Within GGA-PBE, a (100) slab of W3Ge2Si4 (about 12 Å thick ({112} on the underlying tetragonal axes), with Ta for the outermost Si) is found to have a mean density of states in a window of roughly ±0.2 eV centred on EF of 0.376 states/eV per atom.
A 2D sheet of MoReS4 (space group C2/m) (1 layer) was studied in GGA-PBE, where its mean density of states in a window of roughly ±0.2 eV centred on EF equals 0.521 states/eV per atom.
the Zr3CN2(001) surface (space group Immm) (9.8 Å film) was studied in GGA-PBE, where its mean density of states in a window of roughly ±0.2 eV centred on EF equals 0.412 states/eV per atom.
the FeTi2S4(001) surface (space group C2/m) (15.0 Å film) was studied in r2SCAN+rVV10 (remark: doubtful), where its mean density of states in a window of roughly ±0.2 eV centred on EF equals 0.408 states/eV per atom.
The (001) surface of rock-salt ZrC (space group Fm-3m) (7.1 Å film) was studied in WC, where its mean density of states in a window of roughly ±0.2 eV centred on EF equals 0.192 states/eV per atom.
the Zr2CN(110) surface (space group P4/mmm) (11.5 Å film) was studied in r2SCAN+SOC, where its mean density of states in a window of roughly ±0.2 eV centred on EF equals 0.225 states/eV per atom.
Within GGA-PBEsol, the iron(III) niobate(100) surface (space group Cmmm) (9.8 Å film) (remark: not the ground state) is found to have a mean density of states in a window of roughly ±0.2 eV centred on EF of 0.479 states/eV per atom, a spin polarization ratio near the Fermi energy of -74.75 % and a maximum atom-resolved spin moment of 3.582 μB.
Within GGA-PBEsol, the ZrTaC2(11-20) surface (space group R-3m) (6.4 Å film) is found to have a mean density of states in a window of roughly ±0.2 eV centred on EF of 0.447 states/eV per atom.
A (111) slab of niobium (about 10 Å thick, with W for the outermost Nb) was studied in revPBE, where its mean density of states in a window of roughly ±0.2 eV centred on EF equals 1.103 states/eV per atom.
europium iron arsenide (space group I4/mmm) was studied in GGA-PBEsol, where its mean density of states in a window of roughly ±0.2 eV centred on EF equals 0.941 states/eV per atom, its spin polarization ratio near the Fermi energy equals 44.38 % and its maximum atom-resolved spin moment equals 6.658 μB. Measurements on it find an ordered moment of 6.8 μB (for Eu, in the orthorhombic phase that it takes on cooling).
A (001) slab of Co2Pd (about 12 Å thick ({110} on the underlying cubic axes), with Mn for the outermost Co) was studied in GGA-PBE, where its mean density of states in a window of roughly ±0.2 eV centred on EF equals 0.897 states/eV per atom, its spin polarization ratio near the Fermi energy equals -68.42 % and its maximum atom-resolved spin moment equals 3.838 μB.
InBP2 (space group R3m) was studied in GGA-PBEsol, where its mean density of states in a window of roughly ±0.2 eV centred on EF equals 0.070 states/eV per atom.
Within LDA, the (001) surface of PdSe2 (space group Pa-3) (6.3 Å film) is found to have a mean density of states in a window of roughly ±0.2 eV centred on EF of 0.265 states/eV per atom.
Within GGA-PBE, the (100) surface of Mo4Re (space group C2/m) (19.1 Å film) is found to have a mean density of states in a window of roughly ±0.2 eV centred on EF of 0.837 states/eV per atom.
the Fe2P-type Pd2Ge(10-10) surface (11.6 Å film) was studied in GGA-PBE, where its mean density of states in a window of roughly ±0.2 eV centred on EF equals 0.289 states/eV per atom.
Within GGA-PBE, TaMoN2 (space group P-3m1) is found to have a mean density of states in a window of roughly ±0.2 eV centred on EF of 0.397 states/eV per atom and an average vF of 6.105 10⁵ m/s.